Simulation summary

- ordered In0.5Ga0.5S0.5Se0.5, sheet: DFT (PBE) (remark: without LO-TO splitting) highest-frequency Γ mode without LO–TO splitting 286 cm⁻¹
- antiperovskite Ti3AlN, +3% uniaxial strain along [110]: DFT (r2SCAN) (remark: without LO-TO splitting) highest-frequency Γ mode without LO–TO splitting 668 cm⁻¹
- HfZr3S8 (Pmm2): SevenNet-l3i5 (machine-learned potential) (remark: without LO-TO splitting) highest-frequency Γ mode without LO–TO splitting 359 cm⁻¹
- marcasite-type OsP2 (Pnnm): DFT (PBEsol) (remark: without LO-TO splitting) highest-frequency Γ mode without LO–TO splitting 537 cm⁻¹
- cubic diamond (C), -0.5% uniaxial strain along [110]: r2SCAN+D3(BJ) (remark: without LO-TO splitting) highest-frequency Γ mode without LO–TO splitting 1344 cm⁻¹ [expt.: unstrained C (diamond, Fd-3m): highest zone-centre phonon = 1332 cm⁻¹ (single crystal, Raman)]
- HfN (P63/mmc), at 15 GPa: PET-OMAD-S (machine-learned potential) (remark: without LO-TO splitting) highest-frequency Γ mode without LO–TO splitting 688 cm⁻¹
- LaCuZn (Imm2): PET-OMat-S (machine-learned potential) (remark: without LO-TO splitting) highest-frequency Γ mode without LO–TO splitting 163 cm⁻¹
- WMo2 (P-3m1): DFT-LDA (remark: without LO-TO splitting) highest-frequency Γ mode without LO–TO splitting 243 cm⁻¹
- ordered Hf0.5Zr0.5 (Cmmm): PET-OMAD-S (machine-learned potential) (remark: without LO-TO splitting) highest-frequency Γ mode without LO–TO splitting 126 cm⁻¹
- ordered Ga0.5Al0.5BN2 (Amm2): SevenNet-l3i5+D3(BJ) (machine-learned potential) (remark: without LO-TO splitting) highest-frequency Γ mode without LO–TO splitting 917 cm⁻¹
- trirutile-type MgTa2O6, at 16 GPa: DFT (PBEsol) (remark: without LO-TO splitting) highest-frequency Γ mode without LO–TO splitting 945 cm⁻¹
- ordered Ba0.5Ca0.5Hf0.5Zr0.5O3 (Pmmm): MACE-MPA-0 (machine-learned potential) (remark: without LO-TO splitting) highest-frequency Γ mode without LO–TO splitting 779 cm⁻¹
- MnFe2Pt9 (P4/mmm): MACE-MPA-0 (machine-learned potential) (remark: without LO-TO splitting) highest-frequency Γ mode without LO–TO splitting 200 cm⁻¹
- ordered Mg0.75Zn0.25S (Cmmm): SevenNet-0 (machine-learned potential) (remark: without LO-TO splitting) highest-frequency Γ mode without LO–TO splitting 302 cm⁻¹
- LiGaO2 (P4/mmm), +1.6% uniaxial strain along [001]: PBEsol+D3(BJ) (remark: without LO-TO splitting) highest-frequency Γ mode without LO–TO splitting 636 cm⁻¹
- La3AlO6 (R32): SevenNet-l3i5 (machine-learned potential) (remark: without LO-TO splitting) highest-frequency Γ mode without LO–TO splitting 583 cm⁻¹
- Al2B2N2AsP (P-6m2): PBE+D3(BJ) (remark: without LO-TO splitting) highest-frequency Γ mode without LO–TO splitting 1011 cm⁻¹
- B1 LiCl: PBE+D3 (remark: without LO-TO splitting) highest-frequency Γ mode without LO–TO splitting 183 cm⁻¹ [expt.: LiCl (Fm-3m): highest zone-centre phonon = 201 cm⁻¹ (film, far-infrared transmission)]
- Al2AsN (P4/mmm), -4.5% uniaxial strain along [100], other dimensions held: PET-MAD-S 1.6 (machine-learned potential) (remark: without LO-TO splitting) highest-frequency Γ mode without LO–TO splitting 513 cm⁻¹
- RbBiO2 (R-3m): SevenNet-l3i5 (machine-learned potential) (remark: without LO-TO splitting) highest-frequency Γ mode without LO–TO splitting 371 cm⁻¹
- BaFI (F-43m): PBE+D3 (remark: doubtful; without LO-TO splitting) highest-frequency Γ mode without LO–TO splitting 119 cm⁻¹
- RuNiAl2 (P4/mmm), +1% biaxial strain in the (001) plane: DFT (PBEsol) (remark: without LO-TO splitting) highest-frequency Γ mode without LO–TO splitting 393 cm⁻¹
- YAlO3 (R32): MACE-MPA-0 (machine-learned potential) (remark: without LO-TO splitting) highest-frequency Γ mode without LO–TO splitting 676 cm⁻¹
- Ge3Hf2SnO9 (P3m1): MACE-MPA-0 (machine-learned potential) (remark: without LO-TO splitting) highest-frequency Γ mode without LO–TO splitting 705 cm⁻¹
- NbV (Pm-3m): MACE-MPA-0 (machine-learned potential) (remark: without LO-TO splitting) highest-frequency Γ mode without LO–TO splitting 205 cm⁻¹
- RbKSn2O3 (R-3m), +1% biaxial strain in the (0001) plane: SevenNet-0+D3(BJ) (machine-learned potential) (remark: without LO-TO splitting) highest-frequency Γ mode without LO–TO splitting 595 cm⁻¹
- hexagonal La2O3 (P-3m1), -4.5% biaxial strain in the (11-20) plane: DFT (PBEsol) (remark: without LO-TO splitting) highest-frequency Γ mode without LO–TO splitting 460 cm⁻¹ [expt.: unstrained La2O3 (P-3m1): highest zone-centre phonon = 408 cm⁻¹ (single crystal, Raman spectroscopy)]
- SnSe, sheet: DFT (PBE) (remark: without LO-TO splitting) highest-frequency Γ mode without LO–TO splitting 194 cm⁻¹
- Co4GaBi (P-6m2): SevenNet-0 (machine-learned potential) (remark: without LO-TO splitting) highest-frequency Γ mode without LO–TO splitting 209 cm⁻¹
- GeSi3 (P3m1), +1.6% uniaxial strain along [0001]: DFT (r2SCAN) (remark: without LO-TO splitting) highest-frequency Γ mode without LO–TO splitting 494 cm⁻¹ [expt.: Si0.75Ge0.25 (diamond-type random alloy, Fd-3m): highest zone-centre phonon = 502 cm⁻¹ (film, 300 K, Raman scattering)]
- HfNb2N3 (C2/m): SevenNet-l3i5 (machine-learned potential) (remark: without LO-TO splitting) highest-frequency Γ mode without LO–TO splitting 598 cm⁻¹
- zincblende InP (F-43m), -4.5% biaxial strain in the (001) plane: SevenNet-0 (machine-learned potential) (remark: without LO-TO splitting) highest-frequency Γ mode without LO–TO splitting 278 cm⁻¹ [expt.: unstrained InP (zinc blende (B3), F-43m): highest zone-centre phonon = 306.9 cm⁻¹ (confocal micro-Raman)]